r²SCAN+rVV10 predicts that GeAsSe [C2/m, No. 12] has a volume per atom of 24.9 Å^3/atom. Experiment gives GeAsSe (Pnna) a volume of 24.94 Å³/atom (diffraction).
r²SCAN+U gives Ruddlesden-Popper Sr3Fe2O6 a volume per atom of 13.8 Å^3/atom.
r2SCAN meta-GGA gives Ir3Sn7 [Im-3m, No. 229] a volume per atom of 20.9 Å^3/atom. Measurements on it find a volume of 20.45 Å³/atom (diffraction).
r2SCAN meta-GGA predicts that TiIrGe [Ima2, No. 46] has a volume per atom of 15.1 Å^3/atom.
r²SCAN+U gives K2MnV2O7 [P-421m, No. 113] a volume per atom of 17.1 Å^3/atom.
r2SCAN meta-GGA predicts that pyrite-type magnesium dioxide has a volume per atom of 9.4 Å^3/atom.
r2SCAN meta-GGA gives NaScTiO4 [Pmc21, No. 26] a volume per atom of 11.0 Å^3/atom.
r2SCAN meta-GGA gives Fe3Al2Ge [P-3m1, No. 164] a volume per atom of 12.2 Å^3/atom.